First-principles data

Within hybrid DFT (HSE06), AuCa2P (R3m, rhombohedral) is found to have a calculated minimum direct energy gap of 1.124 eV.
PdCaO3 (P6322, hexagonal) was studied in SCAN, where its calculated minimum direct energy gap equals 2.366 eV.
Within r2SCAN+D3(BJ), BiSeBr (P63mc, hexagonal) is found to have a calculated minimum direct energy gap of 1.637 eV. Experimentally, BiSeBr (Pnma) has a smallest direct gap of 1.54 eV (film, room-temperature photoluminescence peak).
Within hybrid DFT (HSE06), CdSrSbH (P3m1, trigonal) is found to have a calculated minimum direct energy gap of 1.918 eV and a direction-averaged hole mass mh (harmonic mean) of 0.246 m0.
Within hybrid DFT (HSE06), HgO (I4/m) is found to have a calculated minimum direct energy gap of 2.558 eV.
ZnCu2I4 (I-42m, tetragonal) (+1% uniaxial strain along [100]) was studied in DD-RSH-CAM, where its calculated minimum direct energy gap equals 4.169 eV. Experiment gives ZnCu2I4 (I-42m) a band gap of 3.1 eV (film, optical absorption).
Rb2H2S (C2/c, monoclinic) was studied in hybrid DFT (HSE06), where its calculated minimum direct energy gap equals 4.457 eV.
Sn2In4TeS (I-4, tetragonal) (on the lattice of Ga4Sn2TeS) was studied in MN15, where its calculated minimum direct energy gap equals 2.153 eV.
MgSiN2 (R-3m, rhombohedral) was studied in hybrid DFT (HSE06), where its calculated minimum direct energy gap equals 1.257 eV. When MgSiN2 (Pna21) is measured, the smallest direct gap is 6.35 eV (film, optical transmittance).
HgAg2GeTe4 (I-4, tetragonal) (+0.75% biaxial strain in the (001) plane) was studied in B1WC (remark: doubtful: the gap is so narrow that the bands may be crossed or inverted), where its calculated minimum direct energy gap equals 0.088 eV.
Within r2SCAN+D3(BJ), BiSBr (P21/m) (+1.6% biaxial strain in the (100) plane) is found to have a calculated minimum direct energy gap of 2.094 eV. Measurements on BiSBr (Pnma) find a smallest direct gap of 2.25 eV (nanostructure, optical absorption).
Within RS-DDH, AlKSiO4 (I-4, tetragonal) is found to have a calculated minimum direct energy gap of 8.670 eV.
Cd5OSe4 (I-4m2) (on the lattice of Cd5OS4) was studied in hybrid DFT (HSE06), where its calculated minimum direct energy gap equals 1.445 eV.
TiAg2K2S4 (C222, orthorhombic) was studied in DFT-LDA, where its calculated minimum direct energy gap equals 1.689 eV.
Within evGW0@r2SCAN, Sn2O3 (C2/m) (+2% biaxial strain in the (001) plane) is found to have a calculated minimum direct energy gap of 3.391 eV.
Ba4Se3Te (I4/mmm, tetragonal) was studied in PBE0, where its calculated minimum direct energy gap equals 3.315 eV.
Within DD-r2SCANH, AuKO2 (Cmcm, orthorhombic) is found to have a calculated minimum direct energy gap of 4.861 eV.
Within DFT (r2SCAN), Be4Te3Se (Amm2) (+1% biaxial strain in the (010) plane) is found to have a calculated minimum direct energy gap of 2.239 eV.
AuBa2Sb (Fm-3m, cubic) was studied in hybrid DFT (HSE06), where its calculated minimum direct energy gap equals 1.352 eV.
Within GW (G0W0@r2SCAN), GeSiO4 (I41md) (+2% uniaxial strain along [110], other dimensions held) is found to have a calculated minimum direct energy gap of 5.825 eV.
Within DFT (PBEsol), SrHOI (P63mc, hexagonal) (-1% biaxial strain in the (0001) plane) is found to have a calculated minimum direct energy gap of 3.451 eV.
SnB2TiS6 (R-3, rhombohedral) (-0.5% biaxial strain in the (0001) plane) was studied in hybrid DFT (HSE06), where its calculated minimum direct energy gap equals 1.207 eV, its strain-induced change in total energy equals 0.369 meV atom⁻¹ and its average in-plane stress (tensile positive) equals -0.585 GPa.
Within BEEF-vdW, cubic K2CsSb (-3% biaxial strain in the (001) plane, other dimensions held) is found to have a calculated minimum direct energy gap of 1.049 eV. As measured, K2CsSb (cubic, AlCu2Mn type, Fm-3m) has a band gap of 1.0 eV (p-type).
Ga2CaAs2 (R-3m, rhombohedral) was studied in hybrid DFT (HSE06), where its calculated minimum direct energy gap equals 0.444 eV.